First-principles data

Within r2SCAN+rVV10, RaAg₂HgSb₂ in P2₁/m, No. 11 is found to have a magnetic moment of 0.00 μB per atom.
BaBe(BF₄)F₃ in P2₁, No. 4 was studied in DFT (PBE), where its magnetic moment equals 0.00 μB per atom.
MgPtO₃ in Fddd, No. 70 was studied in r2SCAN+U, where its magnetic moment equals 0.00 μB per atom.
Zr₂Os₃Al in P6₃/mmc, No. 194 was studied in r2SCAN meta-GGA, where its magnetic moment equals 0.25 μB per atom.
Within r2SCAN meta-GGA, 1T-manganese diselenide in P-3m1, No. 164 (remark: the magnetic order is undecided) is found to have a magnetic moment of 1.00 μB per atom. Measurements on MnSe2 (P-3m1) find a saturation moment per atom of 1.3 μB (monolayer, film, approximate, MBE-grown on GaSe-seeded GaAs).
Within r2SCAN meta-GGA, lithium platinate (Li₂PtO₃) in C2/m, No. 12 is found to have a magnetic moment of 0.00 μB per atom.
Within r2SCAN+rVV10, LaIrSe₂S in Pnma, No. 62 is found to have a magnetic moment of 0.00 μB per atom.
perovskite YTiO₃ was studied in r2SCAN meta-GGA, where its magnetic moment equals 0.20 μB per atom. In the lab, YTiO3 (Pnma) shows a saturation moment per atom of 0.166 μB (single crystal).